Task: estimate the r2SCAN meta-GGA result for ScAg₅ (space group #12).
Answer: shear modulus 29 GPa and Young's modulus 79 GPa

Task: estimate the r2SCAN meta-GGA result for ZrTa₃C₄ (space group #139).
Answer: shear modulus 220 GPa and Young's modulus 535 GPa

Task: estimate the r2SCAN+rVV10 result for HfSiTe (space group P4/nmm).
Answer: shear modulus 43 GPa and Young's modulus 103 GPa

Q: What does r2SCAN meta-GGA give for Hf4NbC4 (space group I4/m)?
A: The shear modulus is 142 GPa and the Young's modulus is 348 GPa.

Task: estimate the r2SCAN meta-GGA result for Ca₂Al₂O₅ (space group #46).
Answer: shear modulus 85 GPa and Young's modulus 217 GPa

Q: What does r2SCAN meta-GGA give for Mo₃Os₂C (space group #213)?
A: The shear modulus is 128 GPa and the Young's modulus is 340 GPa.

Task: estimate the r2SCAN+rVV10 result for Cu₃SbTe₄ (space group #121).
Answer: shear modulus 21 GPa and Young's modulus 56 GPa

Q: What does r2SCAN meta-GGA give for BiIrTe (space group #198)?
A: The shear modulus is 75 GPa and the Young's modulus is 185 GPa.

Q: What does r2SCAN meta-GGA give for IrAl₂Si₂ (space group #12)?
A: The shear modulus is 67 GPa and the Young's modulus is 175 GPa.

Task: estimate the r2SCAN+U result for Y₂Cr₂O₇ (space group #88).
Answer: shear modulus 99 GPa and Young's modulus 257 GPa

Task: estimate the r2SCAN meta-GGA result for K₂CuP (space group #63).
Answer: shear modulus 12 GPa and Young's modulus 32 GPa

Task: estimate the r2SCAN+rVV10 result for C₂H₅N₃S₂ (space group #14).
Answer: shear modulus 5 GPa and Young's modulus 13 GPa

Q: What does r2SCAN+rVV10 give for cubic perovskite BaSnO₃?
A: The shear modulus is 106 GPa and the Young's modulus is 261 GPa.
Measurements on BaSnO3 (Pm-3m) find a shear modulus of 99.9 GPa (cubic, ceramic, 298 K, about 95% dense) and a Young's modulus of 244 GPa (powder, ultrasonic pulse-echo).

Task: estimate the r2SCAN meta-GGA result for Sc₂RuIn (space group #225).
Answer: shear modulus 35 GPa and Young's modulus 96 GPa

Q: What does r2SCAN+rVV10 give for NaCu₂Te₂ (space group #164)?
A: The shear modulus is 12 GPa and the Young's modulus is 33 GPa.

Task: estimate the r2SCAN+U result for MgCrV(PO₄)₂(OH)₂ (space group #2).
Answer: shear modulus 71 GPa and Young's modulus 175 GPa